Simulation summary

Within PET-OMat-S+D3(BJ) (machine-learned potential), SSeZr (C2/m) (remark: without LO-TO splitting) is found to have a highest phonon wavenumber at q = 0 (without LO–TO splitting) of 314 cm⁻¹.

2H-Ge (biaxially strained by +3.6% in the (0001) plane) was studied in LAK (remark: without LO-TO splitting), where its highest phonon wavenumber at q = 0 (without LO–TO splitting) equals 283 cm⁻¹. As measured, unstrained Ge (4-layer polytype, P63/mmc) has a highest zone-centre phonon of 299 cm⁻¹ (powder, Raman).

CLi (Immm) (biaxially strained by +3% in the (001) plane) was studied in PBE+D3(BJ) (remark: without LO-TO splitting), where its highest phonon wavenumber at q = 0 (without LO–TO splitting) equals 1848 cm⁻¹. In experiments on unstrained CLi (Immm), the highest zone-centre phonon is 1872 cm⁻¹ (powder, Raman at room temperature).

Within EAM (force field), L10 PtFe (P4/mmm) (remark: without LO-TO splitting) is found to have a highest phonon wavenumber at q = 0 (without LO–TO splitting) of 232 cm⁻¹.